Simulation summary

crystal & symmetry & system & method & result & experiment \\
\hline
ordered Sc$_{0.5}$In$_{0.25}$Ga$_{0.25}$N & Imm2, #44 & - & r2SCAN & formation energy per atom -1.1 eV atom⁻¹ & - \\
RhSn$_2$ & Fm$\bar{3}$m, #225 & - & vdW-DF-C09 & lowest zone-center optical phonon frequency (negative if imaginary) 144.7 1/cm & - \\
Mg3PtAu2 & P4/mmm & - & PET-OMAD-S (machine-learned potential) & formation energy per atom -0.7 eV atom⁻¹ & - \\
MgZn6Te7 & R3m & +0.75% biaxial strain in the (11-20) plane & PET-OMat-S (machine-learned potential) & atomic volume 31 Å^3/atom & - \\
Hg6S4SeTe & P3m1 & -1% uniaxial strain along [11-20] & r2SCAN & theoretical band gap 0.0 eV & - \\
PbAg2GeO4 & I222 & at 8 GPa & HSE06 & atomic volume 14 Å^3/atom & - \\
AgAuAl & Amm2 & - & PET-OMat-S (machine-learned potential) & largest normal-mode wavenumber at the simulation cell's Brillouin-zone center 247.9 1/cm; energy difference ΔE with respect to the Fmm2 ordered configuration 7.102 meV/atom & - \\
stannite-type CuInMn$_2$Se$_4$ & - & +0.5% uniaxial strain along [110] & HSE06 & theoretical smallest valence-to-conduction band gap at the same k-point 1.886 eV; hole eff. mass (directional harmonic avg.) 0.545 m_0; largest on-site spin moment 4.513 Bohr magnetons; E$_{strain}$ 0.110 meV/atom; uniaxial stress (tension positive) 0.263 GPa & - \\
Cr$_2$W$_3$ & P4/mmm, #123 & - & PBEsol & mean density of states in a window of roughly ±0.2 eV centred on E$_F$ 0.603 states/eV per atom & - \\
AuInPd & I4mm, #107 & - & r2SCAN-L & atomic volume 18 Å^3/atom & - \\
C$_5$H$_3$I$_2$N & Fmm2, #42 & at 1 GPa & rVV10 & atomic volume 15 Å^3/atom & C5H3I2N (Fmm2) at ambient pressure: volume = 16.30 Å³/atom (148 K, diffraction) \\
Sb$_4$Te$_3$ & R$\bar{3}$m, #166 & - & r2SCAN+D3(BJ) & formation energy per atom -0.1 eV atom⁻¹ & - \\
Rh2O3(II)-type Fe$_2$O$_3$ & Pbcn, #60 & - & HSE06 & largest on-site spin moment 4.258 Bohr magnetons & Fe2O3 (α, corundum, R-3c): ordered moment = 5 μB (for Fe, approximate, neutron diffraction) \\
BiGeNa & P6$_3$mc, #186 & - & GAM & mean density of states in a window of roughly ±0.2 eV centred on E$_F$ 0.129 states/eV per atom & - \\
O$_3$PbZr & P2$_1$/m, #11 & -2.4% uniaxial strain along [010] & HSE06 & theoretical smallest valence-to-conduction band gap at the same k-point 4.096 eV; E$_{strain}$ 4.094 meV/atom; uniaxial stress (tension positive) -3.711 GPa & - \\
β-GaS & P6$_3$/mmc, #194 & +0.75% uniaxial strain along [11-20] & r2SCAN0 & theoretical smallest valence-to-conduction band gap at the same k-point 3.686 eV & unstrained GaS (P63/mmc): smallest direct gap = 3.05 eV \\